Calculated properties

trigonal Mg₂Pd₂Sc [P3̄m1]; HSE06; B_0 79 GPa
B19 TiPt [Pmma], +4.5% uniaxial strain along [001]; HSE06; cell volume per atom 15.6 Å³/atom [experiment: unstrained TiPt (Pm-3m): volume = 16.26 Å³/atom (diffraction)]
orthorhombic Co₄Ca₂B₄ON [Cmmm]; PBEsol+DMFT; max. long-lived d moment (PM state) 0.191 Bohr magnetons; max. instantaneous d moment 1.408 Bohr magnetons; mass enhancement m*/m 1.452
TiCo3Ga4 [P4/mmm], on the lattice of MnCo3Ga4; HSE06 (remark: doubtful: a control may not isolate what it is meant to, or may not be quite as described); density of electronic states g(E) within roughly 0.2 eV on either side of the Fermi level 0.315 states/eV per atom
orthorhombic In₂Al₃As₃Bi₂ [Imm2]; PBEsol (remark: without LO-TO splitting); highest Γ-point phonon frequency 332 cm-1
Li7TaO6 [R3], +2.4% uniaxial strain along [0001], other dimensions held; r²SCAN; total (electronic + ionic) dielectric constant 13.5
trigonal Be₂MgN₂ [P3̄m1]; r²SCANh; computed band-gap energy 5.51 eV
rhombohedral AlInMgO₄ [R3m]; MS0; hole effective mass (harmonic mean over directions) 2.546 m0
tetragonal In₃Zr [I4/mmm], +1.2% (001) biaxial strain; r²SCAN+D3(BJ)-ATM; density of electronic states g(E) within roughly 0.2 eV on either side of the Fermi level 0.354 states/eV per atom; avg. Fermi velocity v_F 6.459 10⁵ m/s; energy relative to the unstrained structure 3.984 meV atom⁻¹; mean biaxial stress (tension positive) 2.257 GPa
monoclinic TiZrGe₂Si₂ [C2]; PBEsol; cell volume per atom 15.8 Å³/atom
HgGa4P4S [R3m]; r²SCAN; theoretical density 4.989 g/cm^3; average nearest-neighbor distance 2.356 angstrom; unit-cell parameter a 3.884 angstrom; length of lattice vector c 48.57 angstrom; average distance from the S site to its 4 nearest neighbors 2.517 angstrom
tetragonal ordered Ga₀.₅Al₀.₅P [I4̄2d]; GFN1-xTB (tight binding); cell volume per atom 21.9 Å³/atom
orthorhombic Ga₂BSb₃ [Imm2]; TPSS (remark: doubtful: it includes the strain energy of another functional's geometry); E_f 0.12 eV/atom
monoclinic Hg₃Cd₃Se₂Te₄ [Cm], +2.4% [010] uniaxial strain; PBEsol (remark: without LO-TO splitting); highest Γ-point phonon frequency 174 cm-1
orthorhombic PdPtZr₂ [Amm2]; r²SCAN+SOC; density of electronic states g(E) within roughly 0.2 eV on either side of the Fermi level 0.461 states/eV per atom; avg. Fermi velocity v_F 3.960 10⁵ m/s
tetragonal VTaSi₂Sb₂ [P4mm]; PET-OMat-S (machine-learned potential); E_f -0.28 eV/atom